Simulation summary

Calculations on Ca2Pt4AgSn3 [P-4m2] with DFT-r2SCAN yield a ΔHf of -0.71 eV/atom.
Calculations on CH3O3 [P2_1/c] with r2SCAN+rVV10 yield a ΔHf of -1.09 eV/atom. As measured, it has a formation enthalpy of -1426 kJ/mol for C2H6O6 (298 K, combustion calorimetry).
Calculations on Mg3HfZr [P63mc] with DFT-r2SCAN yield a reflectance at 450 nm of 62 %, a reflectance at 550 nm of 65 %, a reflectance at 633 nm of 66 % and a reflectance at 650 nm of 67 %.
With DFT-HSE06, we obtain for Ag3FeBr2F6 [C2] a computed band gap in one spin channel of 4.17 eV.
With DFT-r2SCAN, we obtain for Sc3ZnC [Pm-3m] an ε2^inter(0.5 eV) of 16, an ε2^inter(0.75 eV) of 13, an ε2^inter(1 eV) of 12, an ε2^inter(1.25 eV) of 12, an ε2^inter(1.5 eV) of 13 and an ε2^inter(2 eV) of 11.
Calculations on La3Mg7Ir4 [C2/m] with DFT-r2SCAN yield a mean atoms-in-molecules (AIM) charge on La of 1.35 e, a mean atoms-in-molecules (AIM) charge on Mg of 1.37 e and a mean atoms-in-molecules (AIM) charge on Ir of -3.41 e.
Calculations on ordered Cs0.5Rb0.375Na0.125H [R-3m] with r2SCAN+rVV10 yield an E(VB) − E(VB−1) of 0.13 eV.
With DFT-HSE06, we obtain for ordered BaCuSb0.5As0.5 [P-6m2] a computed SOC-corrected band gap of 0.00 eV.
Calculations on KSr3RhO6 [R-3c] with DFT-r2SCAN yield an effective hole mass parallel to the ab plane of 4.3 m_0 and a m*h,∥c of 8.1 m_0.
Calculations on LaMg2Zn [Cmcm] with DFT-r2SCAN yield a product of resistivity and electron mean free path along the least favourable axis of 25.0 ×10⁻¹⁶ Ω m².
Calculations on Ta2Ni4Zn3 [P-3m1] with DFT-r2SCAN yield an average interband ε₂ between 800 and 2500 nm of 27.
Calculations on Cs3SrCu2(SCN)7 [I-42m] with r2SCAN with spin–orbit coupling yield a spin splitting of the valence band of 0.00 meV and a conduction-band spin splitting of 0.00 meV.
With r2SCAN+rVV10, we obtain for CsCuPaTe3 [Cmcm] an atomic volume of 35.2 Å^3/atom.
Calculations on Sc3Al2Ge4 [C2/m] with DFT-r2SCAN (remark: metallic, and in good metals electrons carry most of the heat) yield a ratio of bulk to shear moduli (K/G) of 1.50, a compressional wave velocity of 5.73 km s⁻¹, a shear sound velocity of 3.41 km s⁻¹, an average sound velocity of 3.77 km s⁻¹, a characteristic Debye temperature Θ of 422 K and a minimum lattice thermal conductivity of 0.99 W/(m·K).
With DFT-r2SCAN, we obtain for ScW4Mo5 [P4/mmm] a scandium 3d occupation number per atom of 1.9, a band center ε_3d − EF of occupied Sc states of -1.23 eV, a tungsten 5d occupation number per atom of 4.8, a band center ε_5d − EF of occupied W states of -2.87 eV, a molybdenum 4d occupation number per atom of 5.3 and a band center ε_4d − EF of occupied Mo states of -2.53 eV.
Calculations on NaScTe2 [R-3m] with r2SCAN+rVV10 yield a CBM effective mass of 0.65 m_0.